Calculated properties

Calculations on LuZrGa4(001) surface [I-4m2] with r2SCAN yield a surface energy γ of 0.95 J/m².
Calculations on Ca3USi2O10 [C2/m] with HSE06 yield a magnetization M of 0.00 μ_B/atom.
With HSE06, we obtain for USc6C6 [P1] a calculated Eg (direct) of 0.67 eV.
Calculations on the (111) surface of Zn3Ge5Re4O6N10 [Cm] with r2SCAN (remark: may be polar) yield a surface energy γ of 1.76 J/m².
Calculations on Pt3Ag2Au4(0001) surface [P-3m1] with r2SCAN yield a meta-GGA (r2SCAN) adsorption energy for *O of 2.80 eV, a *OH adsorption energy ΔE from r2SCAN of 1.35 eV and a r²SCAN adsorption energy difference ΔE_O − ΔE_OH of 1.45 eV.
Calculations on ThRuAlH2 [P63/mmc] with r2SCAN yield a volume per atom of 13.6 Å^3/atom.
Calculations on BeRe3N6 [Cmc21] with r2SCAN yield a ρ of 10.39 g cm⁻³, an energy above the lowest-energy combination of other phases of 143 meV/atom, a cohesive energy of 5.68 eV/atom and an electronic density of states at the Fermi level N(EF) of 0.14 per eV per atom.
Calculations on NaGdO2 [I41/amd] with HSE06 yield a calculated VBM–CBM gap of 5.42 eV.
Calculations on CdZn2Te3 [Cc] with r2SCAN+rVV10 yield a volume per atom of 30.1 Å^3/atom.
Calculations on Ta8Pt2C7 [P-3m1] with PBEsol yield a volume per atom of 12.0 Å^3/atom.
Calculations on Mn15O16 [Cmmm] with r2SCAN+U yield a ρ of 5.19 g cm⁻³ and an energy above the lowest-energy combination of other phases of 16 meV/atom.
Calculations on Bi2Si4O11 [P1] with HSE06 yield a calculated VBM–CBM gap of 5.89 eV.
Calculations on Cs3Ga3Te2S4 [C2/c] with r2SCAN yield a volume per atom of 35.5 Å^3/atom.
With r2SCAN, we obtain for ordered Ba0.125Ca0.875CuN [I-4m2] a bulk modulus of 98 GPa.
Calculations on Ba5Pa4O15 [P-3c1] (compare: mixture) with RPBE against the same mixture relaxed again yield an energy above the competing-phase mixture (RPBE) of 45 meV/atom.
With r2SCAN+rVV10, we obtain for LiRh4InGa4 [P4/m] a calculated VBM–CBM gap of 0.00 eV.
Calculations on TiO2 [Fmm2] with r2SCAN yield a modulus of elasticity in shear of 66 GPa and a modulus of elasticity of 179 GPa. Experiment gives TiO2 (rutile, P42/mnm) a shear modulus of 112.4 GPa (298 K, isotropic average). Experiment gives TiO2 (tetragonal) a Young's modulus of 287 GPa (polycrystal, 293 K).
With optB86b-vdW, we obtain for WSeS [P321] a sliding barrier ΔE_slide of 0.11 meV/Å^2 and an interlayer slip barrier (harder-to-shear interface if there are two) of 0.16 meV/Å^2.
Calculations on Ga2S3 [Iba2] with r2SCAN yield a magnetization M of 0.00 μ_B/atom.
With r2SCAN, we obtain for AcNi2As2 [Pnma] a ρ of 8.72 g cm⁻³, an energy above the lowest-energy combination of other phases of 1 meV/atom, a cohesive energy of 4.60 eV/atom and an electronic density of states at the Fermi level N(EF) of 0.43 per eV per atom.
Calculations on Lu2Ge2O7 [Pnma] with r2SCAN yield a volume per atom of 12.9 Å^3/atom. In experiments on Lu2Ge2O7 (P41212), the volume is 12.57 Å³/atom (diffraction).
Calculations on Bi8Ti16O43 [P1] with HSE06 yield a calculated electronic band gap Eg with SOC included of 2.19 eV.
With r2SCAN+rVV10, we obtain for K2Ni9In7Sb4 [R-3m] a ρ of 7.18 g cm⁻³, an energy above the lowest-energy combination of other phases of 44 meV/atom, a cohesive energy of 3.70 eV/atom and an electronic density of states at the Fermi level N(EF) of 0.48 per eV per atom.
With r2SCAN, we obtain for TiV2Mn2(103) surface [I4/mmm] a surface energy γ of 2.43 J/m².